DFT results

Within PBEsol, rhombohedral Gd6TaO12 (R-3) is found to have a calculated bandgap energy of 0.00 eV.

Within SevenNet-0 (machine-learned potential), ZrTiGe2O8 (I-4) (-1.2% biaxial strain in the (001) plane) is found to have a strain energy Es of 3.869 meV atom⁻¹ and an average in-plane stress (tensile positive) of -5.038 GPa.

orthorhombic Mn3Co13 (Cmm2) was studied in PBEsol (remark: doubtful), where its magnetic moment equals 0.78 μB/atom.

monoclinic C18H10O2 (P2_1/c) was studied in SCC-DFTB+LJ (tight binding), where its calculated minimum direct band gap equals 3.119 eV.

Cu7Tl (Fm-3m) was studied in r2SCAN, where its mean density of states in a window of roughly ±0.2 eV centred on EF equals 0.232 states/eV per atom.

trigonal CsPdO6Br (P312) (+2.25% (11-20) biaxial strain) was studied in r2SCAN, where its V/N equals 17.0 Å³/atom.

Nb2Sn3Ge (Fdd2) (+1.2% uniaxial strain along [001]) was studied in r2SCAN, where its a-axis length equals 5.647 Å, its b lattice parameter equals 18.34 Å, its c lattice constant equals 9.962 Å, its ρ_calc equals 7.912 g/cm³, its mean nearest-neighbour distance equals 2.811 Å and its shortest Ge nearest-neighbour distance equals 2.730 Å.

tetragonal Sr2CuO2Cl2 (I4/mmm) was studied in r2SCAN, where its a-axis length equals 3.962 Å, its c lattice constant equals 15.79 Å, its ρ_calc equals 4.578 g/cm³, its mean nearest-neighbour distance equals 2.418 Å, its shortest Cu nearest-neighbour distance equals 1.981 Å and its longest Cu–neighbour distance in the first coordination sphere equals 1.981 Å. In the lab, Sr2CuO2Cl2 (I4/mmm) shows a = 3.97 Å.

CoI3 (C2/m) (+1.6% uniaxial strain along [010]) was studied in HSE06, where its calculated minimum direct band gap equals 1.712 eV.

Within PET-OMat-S (machine-learned potential), Pb2H7NS (Cc) (remark: doubtful: it includes the strain energy of another functional's geometry) is found to have a ΔEf of -0.06 eV/atom.

orthorhombic MnCo3Pd (Imm2) (-1.2% (010) biaxial strain) was studied in r2SCAN, where its magnetic moment equals 1.79 μB/atom.

LaLuP2 (P4/mmm) (P2/m order with 67% unlike pairs) was studied in TM, where its mean density of states in a window of roughly ±0.4 eV centred on EF equals 0.151 states/eV per atom.